According to PBEsol, rutile GeO2 (space group P42/mnm) (-2% uniaxial strain along [110]) has a volume per atom of 9.3 Å³/atom. As measured, unstrained GeO2 (P42/mnm) has a volume of 9.23 Å³/atom (diffraction). At the SOGGA level, PbHgSTe (space group Pmm2, No. 25) shows a volume per atom of 34.2 Å³/atom. At the HISS+SOC level, Ge$_3$S$_5$Se (space group Cm, No. 8) shows a calculated direct gap E$_g$,dir of 1.213 eV. At the HSE06 level, HfTiSn$_2$C$_4$ (space group P3m1, No. 156) shows a volume per atom of 15.2 Å³/atom. According to PBEsol, Ba$_2$Pb$_2$P$_2$O (space group I4/mmm, No. 139) has an electronic density of states near the Fermi level (within about 0.2 eV) of 0.165 states/eV per atom, a polycrystalline shear modulus in the Voigt-Reuss-Hill approximation of 27.40 GPa, a Young's modulus (Voigt–Reuss–Hill average) of 69.71 GPa, a single-crystal elastic constant C11 of 111.5 GPa, a single-crystal elastic constant C12 of 27.54 GPa and a single-crystal elastic constant C13 of 21.88 GPa. According to SevenNet-l3i5+D3(BJ) (machine-learned potential), BaCaF$_2$ (space group R$\bar{3}$m, No. 166) (uniaxial [11$\bar{2}$0] strain of +1.6%, laterally clamped) (remark: without LO-TO splitting) has a highest optical phonon frequency at Γ of 300 cm-1. According to PBEsol, cubic barium metastannate (space group Pm$\bar{3}$m, No. 221) has a formation enthalpy of -2.30 eV atom⁻¹. According to PET-OMat-S (machine-learned potential), AuCu$_3$ (space group Pmmm, No. 47) has a volume per atom of 13.4 Å³/atom. When AuCu3 (Pm-3m) is measured, the volume is 13.08 Å³/atom (diffraction).